Simulation summary

Compound  Symmetry  System  measured  Method  Volume [Å³/atom]
MgBePb2P2As2  #1  -  -  HISS+SOC  24.1
Ti3GaC  #221  -  -  rSCAN  14.2
MgZr3N  #47  uniaxial [100] strain of -1.2%  -  DFT (PBEsol)  18.5
Pb2TeBrCl  #12  -  -  rVV10  34.2
MgZnO2  P-4m2  +2% biaxial strain in the (001) plane  -  PET-OMat-S (machine-learned potential)  12.5
CuAgB2S4  #82  -  -  DFT (PBEsol)  14.8
SrCa2O3  P-3m1  -  -  DFT (r2SCAN)  14.9
SnSi2  #141  -  -  GFN1-xTB (tight binding)  25.0
NaGeSb  #186  -  -  DFT-LDA  26.5
antipolar orthorhombic zirconium dioxide  -  -  ZrO2 (P21/c): volume 11.70 Å³/atom (diffraction)  DFT (PBEsol)  11.1
ZnGa4As4S  R3m  -  -  GAM  24.1
Ag5In  #189  -  -  DFT (r2SCAN)  18.0
SrCaMg3Ga  #160  -  -  optB86b-vdW  26.7
NaYRuH6  #216  under biaxial strain of -2.4% in the (111) plane  -  vdW-DF-cx  9.1
MoSiGe  P3212  at 6 GPa  -  PET-OMat-S+D3(BJ) (machine-learned potential)  13.6
CaMg7O8  P3m1  -  -  DFT (r2SCAN)  12.4